DFT results

HgIn in R-3m, +2.4% biaxial strain in the (0001) plane, other dimensions held / PET-OMAD-S (machine-learned potential) (remark: without LO-TO splitting) / highest phonon wavenumber at q = 0 (without LO–TO splitting): 118 cm⁻¹
Al3PAs2 in Cc / mBJ (remark: doubtful) / me*: 0.36 m₀
BP (boron phosphide) in P6_3/mmc / PBEsol / formation energy: 0.68 eV per atom [experiment: BP (cubic, F-43m): formation enthalpy -27.6 kcal/mol (298 K)]
PtNi3 in Cmmm / PW91 / net magnetization: 0.55 μB per atom [experiment: Ni0.75Pt0.25 (alloy): saturation moment per atom 0.44 μB]
AgH4BiO4 in P2/m / PBE+D3(BJ) (remark: doubtful) / harmonic mean of the directional hole effective masses: 1.579 m₀
α-beryllium sulfate / PBE (remark: doubtful) / harmonic mean of the directional hole effective masses: 4.866 m₀
In2PAs in R3m, -1.2% biaxial strain in the (0001) plane / PET-OMAD-S (machine-learned potential) / mean atomic volume: 26.4 Å^3/atom
Ni (nickel) in I4/mmm / PBE (remark: doubtful) / mean atomic volume: 10.8 Å^3/atom [experiment: Ni (Fm-3m): volume 10.94 Å³/atom (293 K, diffraction)]